First-principles data

At the DFT (PBEsol) level, a neutral vacancy on the K sublattice (VK) in NiK2O2 [I4/mmm] (biaxially strained by -1% in the (001) plane, cell of 25 atoms) shows an average displacement of first-nearest-neighbor atoms away from the defect site of 0.224 Å and a largest host-atom relaxation distance of 0.241 Å.
At the PW91 level, a (001)-oriented surface of B20 nickel monosilicide (d_slab = 6.8 Å) shows a D(E) averaged from about 0.2 eV below to about 0.2 eV above E_F of 0.390 states/eV per atom.
When Co (Fm-3m) is measured, the mean surface energy is 2.282 J/m² (high temperature, near melting point). At the WC level, a (110)-oriented surface of Co (cobalt metal) [Fm-3m] (d_slab = 8.6 Å) (remark: doubtful: it includes the strain energy of another functional's geometry) shows a surface energy of 2.87 J/m2.
At the r2SCAN+SOC level, a (100)-oriented surface of Cu2ThSi2 [P4/nmm] (d_slab = 6.1 Å) shows a D(E) averaged from about 0.2 eV below to about 0.2 eV above E_F of 0.611 states/eV per atom.
At the DFT-LDA level, α-Sn [Fd-3m] shows a D(E) averaged from about 0.4 eV below to about 0.4 eV above E_F of 0.053 states/eV per atom.
According to DFT-LDA, a (010)-oriented surface of PbSn2Si [P2_1/m] (d_slab = 4.4 Å) has a WF of 4.38 eV.
At the DFT (PBE) level, Pb7SbS8 [Cm] (two solute atoms far from each other) (remark: doubtful: it includes the strain energy of another functional's geometry) shows a pair interaction energy (negative = attractive) of -0.061 eV.
At the PET-OMat-S (machine-learned potential) level, Ga2AsBi [R3m] shows a volume of 28.7 A^3/atom.
According to r2SCAN meta-GGA, PtPd2Fe [Fmmm] has a D(E) averaged from about 0.4 eV below to about 0.4 eV above E_F of 0.709 states/eV per atom, a spin polarisation in the vicinity of the Fermi level of -33.96 % and a maximum local spin moment of 3.476 μB.
According to MACE-MPA-0 (machine-learned potential), a (110)-oriented surface of Na2SeO [P4/mmm] (d_slab = 8.2 Å) has a surface energy of 0.34 J/m2.
At the HSE06@PBE level, neutral C on the Ge site (CGe) in GeSi5C6 [P3m1] (simulation box of 48 atoms) shows a computed largest energy gap near the Fermi level of 2.591 eV and a computed occupied-unoccupied gap of 2.591 eV.
At the PET-OMat-S (machine-learned potential) level, CaSr2AsBr3 [P4/mmm] shows a Voigt–Reuss–Hill shear modulus of 19.97 GPa, a Young's modulus (Voigt–Reuss–Hill average) of 49.76 GPa, a largest normal-mode wavenumber at the simulation cell's Brillouin-zone center of 154.9 cm⁻¹, a mixing energy relative to Ca3AsBr3 and Sr3AsBr3 in the Pm-3m structure of 14.77 meV per atom, a Poisson's ratio (Hill) of 0.246 and an isotropic aggregate V_P of 4.002 km/s.
According to DFT (PBEsol), a (11-20)-oriented surface of Al4GaAs4Sb [R3m] (d_slab = 8.2 Å) has an average nearest-neighbor distance ⟨d_NN⟩ of 2.457 Å, a z_max − z_min of the slab's atomic positions of 7.254 Å and a shortest interatomic distance of 2.426 Å.
At the PET-OMat-S (machine-learned potential) level, NiPtGeSi [Pmn2_1] (remark: without LO-TO splitting) shows a highest Γ-point phonon frequency of 430 cm⁻¹.
In the lab, bulk SnS2 (P-3m1) shows a smallest direct gap of 2.88 eV (optical measurement). According to HSE06 hybrid DFT, a 2D sheet of 4H-stannic sulfide [P6_3mc] (1-layer) has a computed lowest direct band-gap energy E_dir of 2.724 eV.
According to rev-vdW-DF2, a 2D sheet of ZrHfSe2Te2 [P2/m] (1-layer) (remark: doubtful: it includes the strain energy of another functional's geometry) has an enthalpy of formation of -1.09 eV/atom.
According to revTPSS, a neutral vacancy on the Si sublattice (VSi) (site 1 of 4) in Ti3HfSi4 [Pm] (32-atom cell, μ_i = μ_i(pure element)) (remark: doubtful: it includes the strain energy of another functional's geometry) has an E_f of 3.12 eV.
According to r2SCAN meta-GGA, a (001)-oriented surface of AlPO4 (aluminium orthophosphate) [P2_1] (d_slab = 4.5 Å) has a valence band maximum below the vacuum level of 8.71 eV.
At the HSE06@PBE level, a (110)-oriented surface of cubic boron monoarsenide [F-43m] (d_slab = 10.1 Å) shows a valence band maximum below the vacuum level of 5.49 eV.
According to DFT (PBE), the (10-10) surface of Hf2S [P63/mmc] (8.8 Å film) has a D(E) averaged from about 0.2 eV below to about 0.2 eV above E_F of 0.903 states/eV per atom.
At the DFT (PBE) level, Pd2SiGe [Pmc21] (remark: doubtful: it includes the strain energy of another functional's geometry) shows an enthalpy of formation of -0.41 eV/atom.
According to r2SCAN meta-GGA, a thin film exposing the (001) face of Au2Ti (t ≈ 13 Å, outermost Au atoms replaced with Hg) (remark: doubtful) has a magnetization M of 0.22 μ_B/atom.
According to r2SCAN+D3(BJ)-ATM, cubic dirubidium selenide has a computed lowest direct band-gap energy E_dir of 2.569 eV.
According to r2SCAN meta-GGA, an As atom occupying a Si lattice site (AsSi) (site 5 of 13) in GeSi13 [R3m] (1 in every 39 substituted) (remark: doubtful: the k-points may have missed a band edge, or a crossing of bands) has a computed largest energy gap near the Fermi level of 0.529 eV and a computed occupied-unoccupied gap of 0.000 eV.
At the DFT-LDA level, Hg4Te3S [P-43m] shows a volume of 31.5 A^3/atom.
According to DFT (PBEsol), a Br atom occupying an I lattice site (BrI) in cubic double perovskite AgBa2O6I (1 in every 4 substituted) has a lattice parameter a of 8.365 Å, a mean distance between the dopant and its 6 nearest neighbours of 1.875 Å and a per-atom volume change ΔV/V_0 of -1.821 %.
At the PBE+D3(BJ) level, Sn2SSe3 [C2/m] shows an enthalpy of formation of -0.40 eV/atom.
At the PET-OMat-S+D3(BJ) (machine-learned potential) level, a neutral In-on-P antisite (next to 3 Ga and 1 In) in InGaP2 [P3m1] (36-atom cell, from the pure elements) shows an E_f of 2.49 eV.
At the HSE03 level, a (11-20)-oriented surface of AgHF2 (silver hydrogen difluoride) [R-3m] (d_slab = 7.4 Å) shows a CBM depth below vacuum of 3.60 eV.
According to PET-OMat-S (machine-learned potential), a (100)-oriented surface of AlSc2N3 [Cmc2_1] (d_slab = 16.0 Å) has a surface energy of 1.38 J/m2.
At the DFT (PBEsol) level, RbKH2 [P4/mmm] shows a largest normal-mode wavenumber at the simulation cell's Brillouin-zone center of 636.0 cm⁻¹ and a mixing energy relative to RbH and KH in the Fm-3m structure of 8.121 meV per atom.
At the PET-OMat-S (machine-learned potential) level, a neutral vacancy on the Cd sublattice (VCd) in ZnCdMgO3 [P3m1] (24-atom cell, μ_i = μ_i(pure element)) shows an E_f of 3.31 eV.